Simulation summary

MoWN (P4/nmm, No. 129), lattice parameters set to VMoN values
functional: DFT-r2SCAN
calculated energy band gap: 0.00 eV

In4Se5S (Cm, No. 8)
functional: r2SCAN+D3(BJ)
effective mass of electrons: 0.33 m_e

GaAl4N5 (Immm, No. 71), (001)-plane biaxial strain: -2.4%
functional: DFT-PBEsol
strain-induced change in total energy: 20.88 meV/atom
mean in-plane normal stress in the tension-positive convention: -17.04 GPa

tantalum(IV) sulfide (R-3m, No. 166), under +2.25% shear between [11-20] and [1-100]
functional: rev-vdW-DF2
remark: without LO-TO splitting
maximum zone-center phonon frequency (no LO-TO splitting): 375 cm-1
experimental value: unstrained TaS2 (2H, P63/mmc): highest zone-centre phonon = 404 cm⁻¹ (single crystal, 300 K, Raman spectroscopy)

Y3AsS2 (P-3m1, No. 164)
functional: DFT-PBEsol
room-temperature resistivity: 23.3 uOhm cm

Sc6N3SO2 (C2/m, No. 12)
functional: DFT (LDA)
calculated energy band gap: 0.00 eV

BiOsBa2O6 (R-3, No. 148)
functional: DFT (LDA)
remark: not the ground state
net magnetization: 0.30 μB/atom

ZnMnSr2O2Se2 (Cm, No. 8)
functional: DFT-HSE06
calculated energy band gap: 2.77 eV

AlGaIn2P4 (I-4, No. 82)
functional: DFT-HSE06
remark: doubtful: it includes the strain energy of another functional's geometry
formation energy referenced to the I-42m phases of In3AlP4 and Ga3AlP4: 3.421 meV/atom

V2BiTaO10 (Amm2, No. 38), lattice parameters set to TaNbV2O10 values
functional: evGW0@r2SCAN
calculated smallest direct gap: 2.732 eV

RhSrF6 (R-3, No. 148)
functional: N12
net magnetization: 0.12 μB/atom

AgAuY (Cmcm, No. 63)
functional: PET-OMat-S (machine-learned potential)
average volume per atom: 21.9 A^3/atom

scheelite-type barium tungsten oxide (I4_1/a, No. 88), (001)-plane biaxial strain: -2%
functional: DFT-r2SCAN
remark: without LO-TO splitting
maximum zone-center phonon frequency (no LO-TO splitting): 945 cm-1
experimental value: unstrained BaWO4 (I41/a): highest zone-centre phonon = 925 cm⁻¹ (spontaneous Raman)

V2Mn3Al (P4/mmm)
functional: DFT-r2SCAN
remark: doubtful; without LO-TO splitting
maximum zone-center phonon frequency (no LO-TO splitting): 311 cm-1

Zn3MgS2Se2 (Fmm2, No. 42), lattice parameters set to MgCd3S2Se2 values
functional: DFT-PBEsol
lowest zone-centre optic mode frequency (negative when imaginary): 75.98 cm-1

rock-salt lead(II) selenide, under +3.6% shear between [001] and [110]
functional: PET-OMat-S (machine-learned potential)
strain-induced change in total energy: 1.563 meV/atom
shear stress τ: 0.469 GPa

ZnMgRb2STe2 (Cm, No. 8)
functional: TASK
remark: doubtful
effective mass of electrons: 0.44 m_e

SnTi5 (Cmmm, No. 65)
functional: DFT (LDA)
remark: doubtful: it includes the strain energy of another functional's geometry
formation enthalpy: -0.20 eV atom⁻¹

HfZnCu2S4 (I-42m, No. 121), biaxially strained by +1.6% in the (001) plane, cell otherwise fixed
functional: DFT-HSE06
calculated energy band gap: 2.36 eV

Ca3SeC3 (Cmmm, No. 65), +0.5% [010] uniaxial strain
functional: DFT-PBEsol
strain-induced change in total energy: 0.230 meV/atom
σ_uniaxial (tensile > 0): 0.793 GPa

HgAuCsTe2 (Cmme, No. 67)
functional: WC
remark: doubtful: it includes the strain energy of another functional's geometry
formation enthalpy: -0.40 eV atom⁻¹

NiO2F2 (P-1), -1.2% uniaxial strain along [010]
functional: vdW-DF
average volume per atom: 12.0 A^3/atom

TlMnF6 (R-3)
functional: rMS-RPBEl
remark: doubtful: it includes the strain energy of another functional's geometry
formation enthalpy: -1.94 eV atom⁻¹

TlAgI2 (I4/mcm, No. 140), external pressure of 3 GPa
functional: DFT-r2SCAN
lowest zone-centre optic mode frequency (negative when imaginary): 26.72 cm-1